First-principles data

formula & symmetry & theory & K$_{0}$ [GPa] & lab value \\
\hline
Hf$_{4}$AlSi$_{4}$ & C2/m & r2SCAN & 153 & - \\
Ti$_{3}$TaAl$_{2}$N$_{2}$ & P3m1 & r2SCAN & 182 & - \\
SrTi$_{2}$O$_{5}$ & C2 & r2SCAN & 137 & - \\
Au5Zn5Al2 & R-3m & r2SCAN & 109 & - \\
Sr$_{2}$Rh$_{2}$Ga & C2/c & r2SCAN & 68 & - \\
MnGe & C2/m & r2SCAN & 72 & MnGe (cubic B20, P213): bulk modulus = 106 GPa (powder, neutron diffraction under pressure) \\
Rh$_{5}$IrAl$_{6}$ & Cmmm & r2SCAN & 221 & - \\
Ag3PO4 & Pmn21 & r2SCAN & 67 & - \\
V5MnRu2 & I4/mmm & r2SCAN & 145 & - \\
BaIn$_{3}$Ga & Cmcm & r2SCAN & 43 & - \\
Ti$_{6}$NiSn$_{2}$ & P$\bar{6}$2m & r2SCAN & 117 & - \\
Sc4Ir5Al & P4/mmm & r2SCAN & 192 & - \\
kyanite (Al$_{2}$SiO$_{5}$) & P$\bar{1}$ & r2SCAN & 192 & bulk modulus = 193 GPa (kyanite, K' = 4) \\
In$_{2}$SnSe$_{5}$ & P1 & r2SCAN+rVV10 & 19 & - \\
ScPd$_{7}$P$_{2}$ & I4/mmm & r2SCAN & 169 & - \\
Mg$_{2}$Pt$_{3}$Au$_{3}$ & Pmmm & r2SCAN & 166 & - \\